the Ir3FeRu (100) surface in C2/m (9.7 Å thick film) was studied in PBEsol, where its surface energy per unit area equals 3.17 J m-2. the Nb5S2 (110) surface in I4/mmm (9.5 Å thick film) was studied in HSE06, where its calculated band gap Eg equals 0.00 eV. Within PBEsol, the neutral oxygen interstitial (O_i) in Ag4PdSr in F-43m (supercell of 24 atoms) is found to have a D(E) averaged from about 0.4 eV below to about 0.4 eV above EF of 0.293 states/eV per atom. Within PBEsol, the W5As4 (110) surface in I4/m (20.3 Å thick film) is found to have a work function Φ of 4.18 eV. Within N12, RuV8 in I4/mmm is found to have a D(E) averaged from about 0.2 eV below to about 0.2 eV above EF of 1.311 states/eV per atom. Substitutional phosphorus on the nitrogen site (P_N) (next to 2 Al and 2 Sc) in Al3Sc5N8 in P-4 (site fraction 1/16) was studied in WC (remark: doubtful: it includes the strain energy of another functional's geometry), where its substitution energy E_sub equals 3.18 eV. Within r2SCAN+D3(BJ), SbSeI in Pnma is found to have a length of lattice vector a of 8.836 Å, a b lattice parameter of 4.139 Å and a lattice parameter c of 10.53 Å. In the lab, SbSeI (Pnma) shows a = 8.708, b = 4.131, c = 10.422 Å (on the paper's own axes). Within HSE06, the Pd3MoHf4 (110) surface in P4/mmm (9.2 Å thick film) is found to have a calculated band gap Eg of 0.00 eV. Within BLYP+U, BiLuO4 in I41/a is found to have a conduction-band effective mass of 0.27 m0. the YGeS (100) surface in I4/mmm (3.7 Å thick film) was studied in LDA, where its work function Φ equals 4.65 eV. The (100) surface of RbLiZnO2 in C2/m (14.3 Å film) was studied in PBEsol, where its ionisation energy equals 2.93 eV. A neutral missing sulfur atom (V_S) in Li5PS in P4/mmm (supercell of 56 atoms) was studied in HSE06, where its calculated largest spacing between adjacent energy levels near the Fermi level equals 1.784 eV and its calculated HOMO-LUMO gap equals 1.784 eV. Within AM05, the (10-10) surface of Mg3CuAl3Ge2 in P-62m (11.6 Å film) is found to have a work function Φ of 3.56 eV. SnIn3Pt2Ca2 in Cm was studied in HSE06, where its D(E) averaged from about 0.4 eV below to about 0.4 eV above EF equals 0.301 states/eV per atom. Within LDA, Se substituting for Sb in NaHgPbSb in F-43m (1 in 8) is found to have a calculated HOMO-LUMO gap of 0.000 eV. Within r²SCAN, MoV2Ti3 in Cmmm (remark: not the ground state; doubtful) is found to have a D(E) averaged from about 0.4 eV below to about 0.4 eV above EF of 1.453 states/eV per atom.